{"compound": "NaF2H", "space_group": "R-3m, rhombohedral", "method": "revTPSS", "calculated band gap [eV]": 7.34}
{"compound": "ilmenite (TiFeO3)", "system": "under biaxial strain of +1% in the (0001) plane", "method": "vdW-DF-C09", "net magnetization [μB/atom]": 0.80}
{"compound": "SnGeSi6", "space_group": "P-42m", "system": "+0.75% uniaxial strain along [110]", "method": "HSE06@PBE", "calculated band gap [eV]": 0.66}
{"compound": "NaLaZr2O6 (sodium lanthanum zirconium oxide)", "space_group": "Cm, monoclinic", "method": "PBEsol", "remark": "doubtful: it includes the strain energy of another functional's geometry", "formation energy from the elements [eV per atom]": -3.23}
{"compound": "L12 Ni3Fe", "space_group": "Pm-3m", "method": "PBE", "a [Å]": 3.543, "crystal density [g cm⁻³]": 8.656, "average nearest-neighbor distance ⟨dNN⟩ [Å]": 2.506, "measured": "a = 3.552 Å (Cu3Au (L1_2) type, ordered state)"}
{"compound": "SnSiO4", "space_group": "Cmmm", "system": "+2% biaxial strain in the (001) plane", "method": "PBEsol", "a [Å]": 6.400, "b [Å]": 6.564, "length of lattice vector c [Å]": 2.920, "crystal density [g cm⁻³]": 5.707, "average nearest-neighbor distance ⟨dNN⟩ [Å]": 1.857, "d_min(Si–first shell) [Å]": 1.800}
{"compound": "MoReS2Se2", "space_group": "P-6m2", "system": "+0.8% biaxial strain in the (0001) plane", "method": "r2SCAN", "calculated band gap [eV]": 0.00}
{"compound": "hcp Co", "system": "at 6 GPa", "method": "vdW-DF-cx", "net magnetization [μB/atom]": 1.54, "measured": "Co (hcp, P63/mmc) at ambient pressure: saturation moment per atom 1.7 μB"}
{"compound": "α-quartz SiO2", "space_group": "P3121, trigonal", "method": "CHGNet 0.3.0 (machine-learned potential)", "cell volume per atom [Å^3/atom]": 13.8, "measured": "volume 12.58 Å³/atom (diffraction)"}
{"compound": "Ba2GaTaO6 (barium gallium tantalum oxide)", "space_group": "P4/mmm, tetragonal", "method": "revPBE", "CBM effective mass [mₑ]": 0.43}
{"compound": "Ge-III", "method": "r2SCAN", "cell volume per atom [Å^3/atom]": 21.0, "measured": "volume 20.45 Å³/atom (diffraction)"}
{"compound": "Ba2YTi3O8 (barium yttrium titanium oxide)", "space_group": "P4/mmm, tetragonal", "system": "[001]–[100] shear strain: +1.5%", "method": "PBE", "average nearest-neighbor distance ⟨dNN⟩ [Å]": 2.135, "d_min(Ti–first shell) [Å]": 1.962, "longest Ti bond length in the first coordination shell [Å]": 2.109}